First-principles data

Crystal & System & Theory & Theoretical electronic band gap [eV] & experimental value \\
\hline
tetragonal rutile SnO$_2$ & +4.5% biaxial strain in the (001) plane & PW91+SOC & 0.66 & unstrained SnO2 (rutile, P42/mnm): band gap = 3.8 eV (powder, UV-vis-NIR diffuse reflectance) \\